Benchmark for double perovskite Pr2NiMnO6

Static dielectric constant. Calculations give 18.6 with r²SCAN+U, with HSE06's ε∞. In the lab it is 23 (dielectric measurement without dispersion).

Highest zone-center phonon (calculated without LO-TO splitting). Calculations give 653 cm⁻¹ with r²SCAN+U. Experiment gives 657 cm⁻¹ (Raman).